| compound | space group | case | functional | result | measured |
|---|---|---|---|---|---|
| AlNiPdTi | P-6m2, #187 | +1% biaxial strain in the (10-10) plane | r²SCAN | unit-cell edge length c 8.055 Å; ρ 6.813 g/cm³; average nearest-neighbor distance 2.501 Å; d_min(Ti–first shell) 2.656 Å; longest Ti–X distance (X = first-shell neighbor) 2.989 Å; (10-10) out-of-plane strain -0.885 % | - |
| CGa₂V₆ | I4/mmm, #139 | -1.5% biaxial strain in the (100) plane | r²SCAN | unit-cell edge length c 6.838 Å; ρ 6.624 g/cm³; average nearest-neighbor distance 2.150 Å; d_min(C–first shell) 1.954 Å; longest C–X distance (X = first-shell neighbor) 2.043 Å | - |
| SrCu2O2 | I41/amd | -2% biaxial strain in the (100) plane | HSE06 | unit-cell edge length c 9.637 Å; ρ 5.610 g/cm³; average nearest-neighbor distance 1.944 Å; d_min(O–first shell) 1.827 Å; longest O–X distance (X = first-shell neighbor) 1.841 Å; (100) out-of-plane strain 2.261 % | unstrained SrCu2O2 (I41/amd): a = 5.469, c = 9.826 Å (powder), density = 5.54 g/cm³ (single crystal, X-ray density, X-ray diffraction) |
| Hg₂Mg₅S₄Se₃ | R3m, #160 | +3% biaxial strain in the (11-20) plane | HSE06 | unit-cell edge length c 72.94 Å; ρ 4.064 g/cm³; average nearest-neighbor distance 2.541 Å; d_min(S–first shell) 2.487 Å; longest S–X distance (X = first-shell neighbor) 2.602 Å; (11-20) out-of-plane strain -2.742 % | - |
| stannite Cu2CdSiTe4 | I-42m | -3% biaxial strain in the (100) plane | HSE06 | unit-cell edge length c 11.55 Å; ρ 5.874 g/cm³; average nearest-neighbor distance 2.572 Å; d_min(Cu–first shell) 2.569 Å; longest Cu–X distance (X = first-shell neighbor) 2.574 Å | unstrained Cu2CdSiTe4 (stannite, I-42m): a = 6.11, c = 11.811 Å (300 K); unstrained Cu2CdSiTe4 (tetragonal, I-42m): density = 5.8811 g/cm³ (calculated from X-ray cell) |
| Rb2K2CdBi2 | R-3m | +2% biaxial strain in the (10-10) plane | r²SCAN | unit-cell edge length c 30.71 Å; ρ 3.636 g/cm³; average nearest-neighbor distance 3.310 Å; d_min(Cd–first shell) 2.760 Å; longest Cd–X distance (X = first-shell neighbor) 2.760 Å; (10-10) out-of-plane strain -1.052 % | - |
| GeI3 | R-3 | -3% biaxial strain in the (10-10) plane | HSE06+D3 | unit-cell edge length c 22.75 Å; ρ 4.226 g/cm³; average nearest-neighbor distance 2.496 Å; d_min(I–first shell) 2.507 Å; longest I–X distance (X = first-shell neighbor) 2.512 Å; (10-10) out-of-plane strain 1.472 % | - |
| Na2SeS | P63mc | -1.6% biaxial strain in the (10-10) plane | HSE06 | unit-cell edge length c 10.35 Å; ρ 2.794 g/cm³; average nearest-neighbor distance 2.592 Å; d_min(S–first shell) 2.281 Å; longest S–X distance (X = first-shell neighbor) 2.281 Å; (10-10) out-of-plane strain 1.017 % | - |
| Sr2Pt4Si3 | I-4m2 | -2% biaxial strain in the (100) plane | r²SCAN | unit-cell edge length c 19.70 Å; ρ 10.01 g/cm³; average nearest-neighbor distance 2.570 Å; d_min(Si–first shell) 2.355 Å; longest Si–X distance (X = first-shell neighbor) 2.588 Å; (100) out-of-plane strain 2.389 % | - |
| Tl2Te | P-3m1 | - | HSE06 | unit-cell edge length c 5.634 Å; ρ 7.879 g/cm³; average nearest-neighbor distance 3.243 Å; d_min(Tl–first shell) 3.243 Å; longest Tl–X distance (X = first-shell neighbor) 3.600 Å | - |
| Ga₂In | I4/mmm, #139 | +2% uniaxial strain along [100] | r²SCAN | unit-cell edge length c 12.48 Å; ρ 6.755 g/cm³; average nearest-neighbor distance 2.950 Å; d_min(In–first shell) 3.126 Å; longest In–X distance (X = first-shell neighbor) 3.204 Å | - |
| Te₄Zr₅ | I4/m, #87 | +2% uniaxial strain along [100] | r²SCAN | unit-cell edge length c 3.867 Å; ρ 6.967 g/cm³; average nearest-neighbor distance 2.955 Å; d_min(Te–first shell) 2.935 Å; longest Te–X distance (X = first-shell neighbor) 3.102 Å; average strain perpendicular to the loading direction -0.667 % | unstrained Te4Zr5 (I4/m): a = 10.766, c = 3.842 Å (293 K, diffraction) |